{"compound": "Au4Ta", "space_group": "I4/m", "method": "r²SCAN, for the best-conducting or the mean polarisation", "remark": "above a zero of ε1 at 0.87 eV that is too damped to count", "lowest plasmon excitation energy (polarization-averaged or polarized along the best-conducting direction) [eV]": 11.78}
{"compound": "BaZnBO3F", "space_group": "P-6", "method": "r²SCAN+rVV10", "calculated bandgap energy [eV]": 4.18, "expt.": "optical gap 5.56 eV (UV cut-off)"}
{"compound": "Ba4Ge2Te5Se3(100) surface", "space_group": "P1", "method": "r²SCAN+rVV10", "surface energy σ [J/m2]": 0.39}
{"compound": "Hf3PSe3", "space_group": "Pm-3m", "method": "r²SCAN+rVV10", "mean atomic volume [Å3/atom]": 21.0}
{"compound": "Zr3Y4O12", "space_group": "P-1", "method": "HSE06 hybrid DFT", "calculated bandgap energy [eV]": 5.84}
{"compound": "tetragonal zircon BiVO4", "space_group": "I41/amd", "method": "r²SCAN+rVV10", "G [GPa]": 37, "Young's modulus (Y) [GPa]": 102}
{"compound": "InNi2Ti2", "space_group": "P4_2/mnm", "method": "r2SCAN meta-GGA", "G [GPa]": 64, "Young's modulus (Y) [GPa]": 169}
{"compound": "Sn4Ti6Hf", "space_group": "P-6m2", "method": "r2SCAN meta-GGA", "maximum local moment m_max [Bohr magnetons]": 1.04, "magnetization [T]": 0.00, "modulus of the electron spin polarization P(EF) [%]": 0.00}